First-principles data

Q: What does PBE give for rhombohedral CsGeI3?
A: The calculated band-gap energy is 0.42 eV.
Experimentally, CsGeI3 (R3m) has a band gap of 1.6 eV.

Q: What does rev-vdW-DF2 give for Cr2O3 (space group R-3c) (at 10 GPa)?
A: The calculated band-gap energy is 1.40 eV.
When Cr2O3 (R-3c) at ambient pressure is measured, the band gap is 3.3 eV (mostly optical).

Task: estimate the r2SCAN result for CdHg2Zn2Te5 (space group Imm2, no. 44).
Answer: calculated band-gap energy 0.49 eV

Task: estimate the GW (G0W0 from PBE) result for CuBr-IV.
Answer: calculated band-gap energy 1.89 eV
Experiment gives CuBr (γ, cubic, F-43m) a band gap of 3.08 eV (direct, at low temperature).